compound & symmetry & case & method & remark & result & experiment \\
\hline
alpha-arsenic & - & uniaxial [1$\bar{1}$00] strain of -2.4% & PBE+D4 & - & volume per atom 20.7 Å³ per atom & unstrained As (R-3m): volume = 21.52 Å³/atom (299 K, diffraction) \\
MgZnO2 & R3m & +1.6% biaxial strain in the (0001) plane & HSE06@PBE & - & theoretical band gap 3.41 eV & Mg0.5Zn0.5O (alloy): band gap = 4.5 eV (film) \\
anatase (titanium dioxide) & - & - & HSE03 & - & theoretical band gap 3.30 eV & band gap = 3.14 eV (anatase, powder, single-beam photoacoustic spectroscopy) \\
rhombohedral barium titanate & - & ε$_{biax}$ = +0.8% in the (0001) plane & DFT (PBE) & - & volume per atom 13.7 Å³ per atom & unstrained BaTiO3 (R3m): volume = 12.84 Å³/atom (diffraction) \\
CuThKS$_{3}$ & Cmcm, #63 & - & HSE06 hybrid DFT & - & theoretical band gap 3.00 eV & optical gap = 2.95 eV (at an unstated temperature, by optical spectroscopy) \\
Mg2Zn2S2SeTe & P1 & - & HSE06@PBE & - & theoretical band gap 2.26 eV & - \\
ordered Si$_{0.75}$Sn$_{0.25}$ & P$\bar{4}$m2, #115 & ε$_{biax}$ = +1.6% in the (001) plane & DFT (PBE) & - & volume per atom 24.3 Å³ per atom & - \\
HfSTe & F$\bar{4}$3m, #216 & - & r2SCAN meta-GGA & doubtful: the gap is so narrow that the bands may be crossed or inverted & theoretical direct band gap 0.020 eV & - \\
VPbN$_{2}$ & R$\bar{3}$m, #166 & pressure: 12 GPa & DFT (PBEsol) & - & theoretical band gap 0.00 eV & - \\
Ti2AlC MAX phase & P63/mmc & at 12 GPa & PET-OMat-S (machine-learned potential) & - & volume per atom 13.0 Å³ per atom & - \\
Li2SnWO6 & R3 & - & LAK & - & electron effective mass m* 0.91 m_e & - \\
AgKO & I4/mmm, #139 & [110]–[001] shear strain: +3% & PET-MAD-S 1.6 (machine-learned potential) & - & strain energy E$_{s}$ 0.567 meV/atom; shear stress τ 0.278 GPa & - \\
ZrSi5C6 & P3m1 & - & GFN1-xTB (tight binding) & - & electron effective mass m* 3.73 m_e & - \\
PbCdO$_{2}$ & P4mm, #99 & pressure: 1 GPa & r2SCAN+rVV10 & doubtful & harmonic mean of the directional hole effective masses 0.689 m_e & - \\
LiScSe2 & Imma & - & DFT (PBEsol) & doubtful: a reported test of magnetic order or of stability may not show what is said of it & frequency of the highest optical mode at Γ in the computed cell 256.2 cm^-1 & - \\
hcp aluminum & - & [1$\bar{1}$00]–[11$\bar{2}$0] shear strain: +1.5% & DFT (PBEsol) & doubtful: the differences between the cells may be largely numerical noise or rounding & density of states within about 0.2 eV of the Fermi energy 0.413 states/eV per atom; ⟨v$_{F}$⟩ 14.95 10⁵ m/s & - \\